At the optB88-vdW level, the monoclinic NiNbO₄(001) surface in P2/c, no. 13 (9.9 Å thick film) shows an electron affinity of 6.9 eV.

At the DFT-PBEsol level, monoclinic Ta₂NbVO₁₀ in Pm, no. 6 shows a hole mass (harmonic mean over directions) of 2.455 m_e and an energy of mixing from TaVO5 and TaNbO5 in the Pmn21 structure of 2.549 meV/atom.

According to rev-vdW-DF2, monoclinic NiPO₃ in C2/m, no. 12 (remark: not the ground state) has a formation energy of -1.4 eV per atom.

According to rev-vdW-DF2, hexagonal NbMoSe₂Te₂ in P-6m2, no. 187 (remark: doubtful: the average over energy may be far from the value at the Fermi level itself, and can even change the other way) has a density of states within about 0.4 eV of the Fermi level of 0.503 states/eV per atom.

According to DFT-PBEsol, the (100) surface of NbRuAl2 in I-4m2 (3.9 Å film) has a work function of 4.0 eV.

According to r²SCANh, CrF2 in P21/c (under -1.2% of biaxial strain in the (100) plane) has a theoretical widest gap near the Fermi level of 3.152 eV, a theoretical gap between filled and empty levels of 3.152 eV and a largest spin moment on one atom of 3.095 μB. Experiment gives unstrained CrF2 (P21/c) an ordered moment of 3.96 μB (for Cr, 4.2 K).

According to DFT-r2SCAN, a two-dimensional crystal of rhombohedral GeBi₂Te₄ in R-3m, no. 166 (N = 2 layers) has an ionization energy of 5.1 eV.

According to DFT-HSE06, a two-dimensional crystal of beta-gallium selenide in P6₃/mmc, no. 194 (N = 4 layers) has a theoretical smallest direct gap of 1.990 eV. Measurements on bulk GaSe (P63/mmc) find a smallest direct gap of 1.97 eV (powder, diffuse reflectance).

At the r²SCAN+rVV10 level, the cubic VFe(110) surface in Pm-3m, no. 221 (8.0 Å thick film) (remark: doubtful) shows a density of states within about 0.2 eV of the Fermi level of 0.914 states/eV per atom, a spin polarisation near the Fermi level of -6.28 % and a largest spin moment on one atom of 2.001 μB.

According to rigid-ion Morse (force field), the (110) surface plane of stishovite (silica) (15.0 Å thick film) has a surface energy of 1.9 J/m². In the lab, SiO2 (amorphous) shows a mean surface energy of 0.27 J/m² (surface enthalpy).

At the DFT-PBE level, the (11-20) surface of Na3Cl2Br in P-6m2 (4.0 Å film) shows a surface energy of 0.1 J/m².

At the rigid-ion Morse (force field) level, the (100) surface of Mg2Sn3O8 in C2/m (9.9 Å film) shows a surface energy of 0.6 J/m².